Simulation summary

We ran PBEsol on magnesium zinc oxide (MgZnO2) [C2/m] and found that its formation energy is -2.1 eV/atom.

When a two-dimensional (2D) nanosheet of tetragonal bismuth(III) oxychloride [P4/nmm] (1 layer) is calculated with HSE06@PBE, the electron affinity is 4.4 eV.

We ran PBEsol on AlN [F-43m] and found that its volume is 11 Å³/atom. Experimentally, AlN (P63mc) has a volume of 10.43 Å³/atom (diffraction).

We ran PBE on sodium silver chloride (Na3Ag2Cl5) [Immm] (remark: doubtful: it includes the strain energy of another functional's geometry) and found that its formation energy is -1.3 eV/atom.

We ran PBE+D3(BJ) on a Sb dopant on a Se site in SnSSe [P63mc] (under +1.6% of biaxial strain in the (0001) plane (on the ordered crystal's own axes), 12.5% Sb) and found that its lattice constant a is 3.814 Å, its lattice constant c is 11.43 Å, its mean distance from the doped site to its 3 nearest neighbours is 2.690 Å and its change in volume per atom is -1.489 %.

When NaLiSeS [P3m1] is calculated with SCAN (remark: doubtful: it includes the strain energy of another functional's geometry), the energy of mixing from NaLiS2 and NaLiSe2 in the P3m1 structure is 7.388 meV/atom.

We ran PBEsol on magnesium metagermanate [C2/m] and found that its shortest distance between two atoms is 1.755 Å.

When a Hg dopant on a Ga site in a sheet of gallium aluminum oxide (GaAlO3) (1 in 7) is calculated with HSE06, the calculated widest gap near the Fermi level is 2.426 eV, the calculated gap between filled and empty levels is 0.373 eV, the net spin moment of the cell is 1 μB and the largest spin moment on one atom is 0.177 μB.

When neutral Ni on the Ti site (site 2 of 2) in titanium cobalt nickel silicide (Ti2CoNiSi2) [Pmn21] (24-atom cell, from the pure elements) is calculated with PBE, the formation energy is 1.7 eV.

We ran HSE06@PBE on the (11-20) facet of GaAl2As2P [P3m1] (4.0 Å film) and found that its electron affinity is 3.4 eV.

When the (11-20) facet of yttrium scandium aluminum nitride (YSc2AlN4) [R3m] (7.9 Å film) is calculated with PBE, the electron affinity is 2.5 eV.

When a neutral Ga-on-Se antisite (3-fold site) in GaTa4Se8 [F-43m] (26-atom cell) is calculated with r2SCAN, the mean outward shift of the defect site's first shell of neighbours is -0.212 Å and the largest shift of a host atom is 0.258 Å.

When a (0001) film of MgTiO3 (about 9 Å thick, with Ge for the outermost Mg) is calculated with PBE, the electron affinity is 3.6 eV.

We ran PBE+D4 on KO3Br [R3m] and found that its formation energy is -0.6 eV/atom. Experiment gives KO3Br (R3m) a formation enthalpy of -86 kcal/mol (single crystal, 298 K).

We ran r²SCAN+D3(BJ) on a N dopant on a S site (next to 2 Sn and 1 Zr) in HfZrSn2S4Se4 [C2/m] (25% N) and found that its lattice constant a is 12.01 Å, its lattice constant b is 7.175 Å, its lattice constant c is 8.491 Å, its mean distance from the doped site to its 3 nearest neighbours is 2.101 Å and its change in volume per atom is -5.147 %.

We ran LDA on Sn3SiGe4 [Cm] (under -0.5% of biaxial strain in the (11-20) plane (on the ordered crystal's own axes)) and found that its calculated gap between filled and empty levels is 0.000 eV.